DFT results

Compound, Symmetry, measured, Theory, Result
Nd2Zr2O7, Fd-3m, "Debye temperature 514 K (pyrochlore, powder, calorimetric, heat capacity)", r2SCAN+rVV10, longitudinal acoustic velocity (vL) 6.95 km/s; S-wave velocity VS 3.87 km/s; Debye temperature θD 535 K
K2Ce(PO4)2, "I41/amd, No. 141", -, HSE06+D3, formation energy -2.7 eV atom⁻¹
beta-K2SO4-type thallium selenate, -, volume 18.91 Å³/atom (diffraction), r²SCAN, cell volume per atom 19 Å^3/atom
KGaSnSe4, I222, -, LAK, cell volume per atom 32 Å^3/atom
tetragonal sodium thioantimonate, "P-421c, No. 114", "a = 7.16, c = 7.291 Å (tetragonal, powder, structural analysis from earlier work)", BEEF-vdW, unit-cell edge length a 7.208 Å; c-axis length 7.403 Å
chalcopyrite manganese germanium diarsenide, -, -, r²SCAN, E_coh 3.40 eV atom⁻¹
GdIn3, "Pm-3m, No. 221", -, HSEsol, formation energy -0.5 eV atom⁻¹
Hf3Ge2, "P4/mbm, No. 127", "a = 7.06, c = 3.72 Å (U3Si2 type)", r2SCANh, unit-cell edge length a 7.108 Å; c-axis length 3.707 Å